Compound & Symmetry & Case & Method & Remark & Result & measured \\
\hline
Pa2AlGe5 & P4/mmm & - & phonons alone in PBEsol, at 300 K & - & mean free path of electrons at 300 K 8.3 nm & - \\
BiNbW₈ & P4/nmm & - & a learned potential, on a structure that the potential relaxed and DFT didn't & - & volume by a learned potential, on a structure that it relaxed and DFT didn't 17.45 Å³ per atom; formation energy by a learned potential, on a structure that it relaxed and DFT didn't 0.030 eV per atom; energy above rivals by a learned potential, on a structure that it relaxed and DFT didn't 57 meV per atom & - \\
zinc-blende indium monophosphide & - & - & r2SCAN meta-GGA & - & volume 25.8 Å³ per atom & volume 25.41 Å³/atom (diffraction) \\
CsCl-type nickel monoaluminide & - & - & r2SCAN, quasi-harmonic to first order & - & mean linear thermal expansion at 300 K by r2SCAN 11.4 10⁻⁶/K; mean linear thermal expansion from 300 to 1000 K by r2SCAN 12.4 10⁻⁶/K; mean Grüneisen parameter at 300 K by r2SCAN 1.86; thermal pressure coefficient at 300 K by r2SCAN 5.87 MPa/K & linear thermal expansion coefficient 15 10⁻⁶/K \\
N₁₂NaSi₆TaW₂ & P-62m & temperature: 300 & Boltzmann equation in r2SCAN & - & mean lattice thermal conductivity at 300 K by the Boltzmann equation in r2SCAN 81.19 W/(m K); lattice thermal conductivity in r2SCAN at 300 K in the worst direction 1.59 W/(m K); ratio of the lattice thermal conductivity in r2SCAN at 300 K in the best direction to that in the worst 76.0; mean width of the phonons, as a share of their frequency, in r2SCAN at 300 K 0.4 %; share of the lattice thermal conductivity that is tunnelling between modes at 300 K by the Boltzmann equation in r2SCAN 1.55 % & - \\
MoNbTaW & F-43m & - & r2SCAN meta-GGA & - & formation energy -0.11 eV per atom & - \\
AlBi₂Cs₃ & C2/m & temperature: 300 & Boltzmann equation in r2SCAN+rVV10 & - & mean lattice thermal conductivity in r2SCAN with dispersion forces at 300 K 0.26 W/(m K); lattice thermal conductivity in its worst direction at 300 K by the Boltzmann equation in r2SCAN 0.22 W/(m K); ratio of the best direction's lattice thermal conductivity to the worst's at 300 K by the Boltzmann equation in r2SCAN 1.39; mean width of the phonons, as a share of their frequency, at 300 K by the Boltzmann equation in r2SCAN 4.60 %; share of the lattice thermal conductivity that is tunnelling between modes at 300 K by the Boltzmann equation in r2SCAN 27.02 % & - \\
Pt₃Ti₅ & P6₃/mcm & - & GGA-PBEsol & - & bulk modulus 178 GPa & - \\
Gd₅O₁₂Y₃ & I2₁2₁2₁ & (001)-oriented surface & r2SCAN meta-GGA & - & surface energy 2.14 J/m² & - \\
AgIn₃ & Pm-3m & - & GGA-PBEsol & - & formation energy 0.05 eV per atom & - \\
AgGaSTe & I2₁2₁2₁ & - & r2SCAN meta-GGA & - & formation energy -0.45 eV per atom & - \\
HfMoNb₄Ti₂ & R-3m & (0001)-oriented surface & GGA-PBEsol & - & surface energy 2.40 J/m² & - \\
TiIrBe2 & Fm-3m & - & r2SCAN meta-GGA & - & net magnetic moment 0.00 μB per atom & - \\
Ni3ZnN & Pm-3m & - & r2SCAN, for the best-conducting or the mean polarisation & above a zero of ε1 at 1.28 eV that is too damped to count & energy of the lowest plasmon for the best-conducting or the mean polarisation 13.62 eV & - \\
ordered In₀.₂₅Ga₀.₇₅N & P6₃mc & - & r2SCAN meta-GGA & - & net magnetic moment 0.00 μB per atom & - \\
AuCu₂Hf₃Zr₃ & I4mm & - & r2SCAN meta-GGA & - & bulk modulus 125 GPa & - \\
half-Heusler BiMgNi & - & - & Meep, on r2SCAN+rVV10 & - & contrast of the mask's dense lines 92.7 %; mask's difference in best focus between two pitches 12.2 nm & - \\
alpha-NbO2 & I41/a & - & r2SCAN+rVV10 & - & formation energy -2.85 eV per atom & formation enthalpy -796.2 kJ/mol (298 K) \\
GaMo₂Nb & Fm-3m & - & r2SCAN meta-GGA & - & volume 15.8 Å³ per atom & - \\
CSiTi₂ & P6₃/mmc & spin-orbit: if heavy & phonons alone in r2SCAN, at 300 K & - & phonon-limited resistivity at 300 K in r2SCAN, with any correction for spin-orbit coupling 17.61 μΩ cm; mean free path of electrons at 300 K in r2SCAN, with any correction for spin-orbit coupling 7.8 nm & - \\
calcium metavanadate & C2/m & - & r2SCAN meta-GGA & with a line 91% as strong at 137 cm⁻¹ & strongest Raman line between 120 and 400 cm⁻¹ 162 cm⁻¹ & - \\
AsCs₂O₆SbSr₂ & P3 & - & G0W0@r2SCAN (with r2SCAN's spin-orbit coupling added) & - & calculated least direct gap by G0W0 with spin-orbit coupling 5.67 eV; calculated excess of the least direct gap over the band gap by G0W0 with spin-orbit coupling 0.26 eV & - \\
beryllium arsenide & P4₂/nmc & - & r2SCAN meta-GGA & - & volume 14.8 Å³ per atom & - \\
Zr4O7(O2) & P1 & (110) surface & r2SCAN meta-GGA & may be polar & surface energy 1.14 J/m² & - \\